Calculated properties

Formula, Symmetry, Case, Functional, Remark, Volume [Å³/atom], experimental value
Pd₂BiTe, P6̄m2, -, r2SCAN, -, 22.2, -
CsCN, Pmmn, -, PBEsol, -, 30.2, -
Ca₂GeP₂, Cmc2₁, -, PET-OMat-S (machine-learned potential), -, 22.8, -
Co₂NiAl₃, P4/mmm, -, r2SCAN, -, 11.4, -
BeSn₂ZnTe₄, C2/m, (001) in-plane biaxial strain of -1%, MACE-MPA-0 (machine-learned potential), -, 26.2, -
ScTa₆Nb₂, P3̄m1, -, PET-OMat-S (machine-learned potential), -, 18.8, -
Fr₂AsOF₅, I4mm, under 4.5 GPa, PET-MAD-S 1.6 (machine-learned potential), -, 18.4, -
Sc5Co4Pb, P4/mmm, -, SevenNet-l3i5 (machine-learned potential), -, 17.2, -
In2Al2P3Sb, Cm, -, GAM, -, 25.5, -
AuGaTeSe, P4mm, -, PBEsol, -, 21.7, -
SnTe, P6₃/mmc, NiAs-type input structure, PBEsol, -, 31.5, SnTe (Fm-3m): volume = 31.55 Å³/atom (diffraction)
NiAs-type AlAs, P63/mmc, -2% biaxial strain in the (0001) plane, GFN1-xTB (tight binding), doubtful: it relaxed to a cell whose proportions differ from the given one's by over 8%, 16.3, unstrained AlAs (F-43m): volume = 22.67 Å³/atom (diffraction)
double perovskite Ba₂GdSbO₆, -, -, PBEsol, -, 15.1, -
TiZrVTe₆, Cm, (001) in-plane biaxial strain of +1.6%, r²SCAN+rVV10, -, 28.8, -
CuZrN₂, P3m1, -, HSE06, -, 12.0, -
CClN, P4/nmm, -, PET-MAD-S 1.6+D3(BJ) (machine-learned potential), -, 20.7, CClN (Pmmn): volume = 21.63 Å³/atom (diffraction)